Simulation summary

Task: estimate the r2SCAN result for interstitial He in MgTa2O6 (Pbcn) (remark: in a cell of 36 atoms).
Answer: binding energy of a single interstitial He atom -1.40 eV and partial atomic volume of a single added He atom 4.9 Å³

Q: What does HSE06 give for Li2ZrO3 (Fddd)?
A: The theoretical smallest valence-to-conduction band separation at the same k-point is 5.57 eV and the theoretical band-gap energy (incl. SOC) is 5.56 eV.
As measured, Li2ZrO3 (C2/c) has a smallest direct gap of 5.5 eV (powder, UV-vis diffuse reflectance).

Task: estimate the PBEsol result for oxygen in an interstitial position in tetragonal Zr2Ge (I4/mcm).
Answer: binding energy of a single interstitial O atom 4.27 eV, partial atomic volume of a single added O atom 8.7 Å³ and change in total magnetic moment of the cell on adding one O atom 0.00 Bohr magnetons

Task: estimate the r2SCAN result for V (Pm-3m) (no spin).
Answer: density ρ 6.32 g cm⁻³, cohesive energy Ec 4.62 eV atom⁻¹ and DOS(EF) 1.61 per eV per atom
Measurements on V (Im-3m) find a cohesive energy of 123 kcal/mol, or 5.33 eV per atom (298 K). Measurements on V (bcc, Im-3m) find a density of 6.1 g/cm³.

Task: estimate the HSE06 result for monoclinic ZnGa4GeSi3O15 (P2_1/m) (carriers: electrons).
Answer: min[E_CB2(k) − E_CB1(k)] for k near the CBM (HSE06, up to 5 eV) 1.23 eV

Task: estimate the r2SCAN result for TiFeGe (Pnma).
Answer: heat of formation -0.51 eV atom⁻¹

Task: estimate the r2SCAN result for a (111)-oriented surface of B19 WIr (Pmma).
Answer: surface formation energy 3.22 J m⁻²

Q: What does r2SCAN+rVV10 give for Ti3Ta3Ru8Sn2 (Pm-3m)?
A: The shear modulus μ is 80 GPa and the elastic modulus (E) is 216 GPa.

Task: estimate the r2SCAN result for monoclinic Mn2Co2Al7 (C2/m).
Answer: maximum local magnetic moment 2.65 Bohr magnetons, saturation magnetization 0.00 T, abs(P(EF)) 0.00 % and E(lowest non-FM order) − E(FM) -25 meV per magnetic atom

Task: estimate the r2SCAN result for a (001)-oriented surface of monoclinic Zr19Te20 (Pm).
Answer: surface formation energy 1.00 J m⁻²

Task: estimate the HSEsol result for monoclinic In17NbSb6S36 (Pm).
Answer: V/N 23.1 Å³/atom

Task: estimate the r2SCAN result for a (130)-oriented surface of orthorhombic HfTi2N3 (Immm).
Answer: surface formation energy 1.54 J m⁻²